compound  symmetry  functional  remark  result  experiment
Na2MnI4  I-42m  DFT-r2SCAN  -  largest atomic moment 4.45 μB; magnetisation 0.18 T; lead of parallel spins over the best other order 0.0 meV per magnetic atom  -
HfCoH3  Cmcm  DFT-PBE  -  largest atomic moment 0.58 μB; magnetisation 0.00 T; size of the spin polarisation at Fermi level 0.0 %; lead of parallel spins over the best other order -4 meV per magnetic atom  -
BaFeCl5  C2/c  DFT-r2SCAN  -  largest atomic moment 3.89 μB; magnetisation 0.00 T; lead of parallel spins over the best other order -87 meV per magnetic atom  -
iron vanadate  F-43m  DFT-PBE  -  largest atomic moment 3.43 μB; magnetisation 0.00 T; lead of parallel spins over the best other order -66.3 meV per magnetic atom  FeVO4 (P-1): ordered moment 4.51 μB (for Fe, the largest of three sites, along the ellipse's major axis, at 2 K, by neutron diffraction)
Mn3VO6  P-3m1  r²SCAN+U  the magnetic order is undecided  largest atomic moment 4.06 μB; magnetisation 0.44 T; size of the spin polarisation at Fermi level 29 %; lead of parallel spins over the best other order -33 meV per magnetic atom  -
Cs2AgCl4  P4/mmm  HSEsol  -  largest atomic moment 0.39 μB; magnetisation 0.00 T; lead of parallel spins over the best other order -5 meV per magnetic atom  -
Co5Pt13Sn2  Cmmm  DFT-PBE  -  largest atomic moment 2.17 μB; magnetisation 0.27 T; size of the spin polarisation at Fermi level 15 %; lead of parallel spins over the best other order -7 meV per magnetic atom  -
BaMnO2  Cmcm  r²SCAN+rVV10  -  largest atomic moment 2.41 μB; magnetisation 0.00 T; lead of parallel spins over the best other order -97.2 meV per magnetic atom  -
Sr-122  I4/mmm  DFT-r2SCAN  -  largest atomic moment 2.86 μB; magnetisation 0.00 T; size of the spin polarisation at Fermi level 0.0 %; lead of parallel spins over the best other order -226 meV per magnetic atom  ordered moment 0.94 μB (for Fe)
LiNi2F6  C2  r²SCAN+U  -  largest atomic moment 1.74 μB; magnetisation 0.00 T; lead of parallel spins over the best other order -1.1 meV per magnetic atom  -
CrMoF6  Fm-3m  DFT-r2SCAN  -  largest atomic moment 2.34 μB; magnetisation 0.00 T; lead of parallel spins over the best other order -123 meV per magnetic atom  -
V3Ni2Si  Fd-3m  r²SCAN+rVV10  -  largest atomic moment 1.22 μB; magnetisation 0.79 T; size of the spin polarisation at Fermi level 16 %; lead of parallel spins over the best other order 33 meV per magnetic atom  -
Mn3Si3B2O12  Ia-3d  r²SCAN+U  -  largest atomic moment 4.27 μB; magnetisation 0.00 T; lead of parallel spins over the best other order -6 meV per magnetic atom  -
Fe3Sc2Ga3Se12  P63  DFT-r2SCAN  the magnetic order is undecided  largest atomic moment 3.52 μB; magnetisation 0.12 T; lead of parallel spins over the best other order -291 meV per magnetic atom  -
Mn2(CO3)(SeO3)  Pmc21  r²SCAN+U  -  largest atomic moment 4.25 μB; magnetisation 0.00 T; lead of parallel spins over the best other order -17 meV per magnetic atom  -
GdAgGe  P63mc  DFT-r2SCAN  -  largest atomic moment 7.10 μB; magnetisation 0.00 T; size of the spin polarisation at Fermi level 0.0 %; lead of parallel spins over the best other order -8 meV per magnetic atom  -
Be2CrF7  R-3m  r²SCAN+U  -  largest atomic moment 2.40 μB; magnetisation 0.00 T; lead of parallel spins over the best other order -1 meV per magnetic atom  -
CrRuO4  P2/c  PBE+U  -  largest atomic moment 2.28 μB; magnetisation 0.00 T  -
NiMn2P3O9F3  P63mc  r²SCAN+rVV10  -  largest atomic moment 4.26 μB; magnetisation 0.00 T; lead of parallel spins over the best other order -14 meV per magnetic atom  -
lithium ruthenate  C2/m  DFT-r2SCAN  the magnetic order is undecided  largest atomic moment 0.58 μB; magnetisation 0.00 T; size of the spin polarisation at Fermi level 0.0 %; lead of parallel spins over the best other order -1 meV per magnetic atom  -
Ruddlesden-Popper K3Ni2F7  -  DFT-r2SCAN  -  largest atomic moment 1.68 μB; magnetisation 0.00 T; lead of parallel spins over the best other order -95 meV per magnetic atom  -
RbRu2O5(OH)  Cm  r²SCAN+rVV10  -  largest atomic moment 1.26 μB; magnetisation 0.00 T  -
Ni2CoAl  P4/mmm  DFT-r2SCAN  -  largest atomic moment 1.75 μB; magnetisation 0.55 T; size of the spin polarisation at Fermi level 66 %; lead of parallel spins over the best other order 227 meV per magnetic atom  -
manganese tetrafluoride  P-1  DFT-HSE06  -  largest atomic moment 2.37 μB; magnetisation 0.00 T; lead of parallel spins over the best other order -6 meV per magnetic atom  -